Computed values

WMoSe$_4$ (Cmm2)
functional: r2SCAN and r2SCAN+rVV10
high-frequency dielectric constant: 12.0
ionic dielectric constant ε$_{ion}$: 0.22
index of refraction (n): 3.46
birefringence: 1.408
reflectance R (hν < E$_g$): 0.305
electronic polarizability: 23.7 Å³ per formula unit

LaInIrO6 (P-31c)
functional: HSE06
high-frequency dielectric constant: 5.66
index of refraction (n): 2.38
birefringence: 0.243
reflectance R (hν < E$_g$): 0.167
electronic polarizability: 18.7 Å³ per formula unit

beta-BiB$_3$O$_6$ (P2$_1$/c)
functional: r2SCAN
high-frequency dielectric constant: 3.60
ionic dielectric constant ε$_{ion}$: 11.8
index of refraction (n): 1.90
birefringence: 0.076
reflectance R (hν < E$_g$): 0.096
electronic polarizability: 11.5 Å³ per formula unit
observed: BiB3O6 (C2): refractive index 1.7854 (single crystal, middle principal value); BiB3O6 (monoclinic, C2): electronic permittivity 3.3 (single crystal, along c, 300 K, polarized IR reflectivity)

TlH$_2$PO$_3$ (Pna2$_1$)
functional: r2SCAN
high-frequency dielectric constant: 3.00
ionic dielectric constant ε$_{ion}$: 5.23
index of refraction (n): 1.73
birefringence: 0.022
reflectance R (hν < E$_g$): 0.072
electronic polarizability: 9.65 Å³ per formula unit

KAlF$_4$ (P2$_1$/m)
functional: HSE06
high-frequency dielectric constant: 1.86
index of refraction (n): 1.36
birefringence: 0.011
reflectance R (hν < E$_g$): 0.024
electronic polarizability: 4.34 Å³ per formula unit

Ba$_4$SrSn$_5$O$_{15}$ (P4/mmm)
functional: HSE06
high-frequency dielectric constant: 4.03
index of refraction (n): 2.01
birefringence: 0.000
reflectance R (hν < E$_g$): 0.112
electronic polarizability: 41.9 Å³ per formula unit

alpha-Al2O3 (R-3c)
functional: HSE06
high-frequency dielectric constant: 3.05
index of refraction (n): 1.75
birefringence: 0.007
reflectance R (hν < E$_g$): 0.074
electronic polarizability: 4.11 Å³ per formula unit
observed: electronic permittivity 3.1 (single crystal, 300 K), refractive index 1.76 (sapphire, birefringent), size of the birefringence 0.008 (sapphire, single crystal, at 1053 nm)

Y3Si3O10F (P21/c)
functional: HSE06
high-frequency dielectric constant: 2.97
index of refraction (n): 1.72
birefringence: 0.032
reflectance R (hν < E$_g$): 0.071
electronic polarizability: 19.9 Å³ per formula unit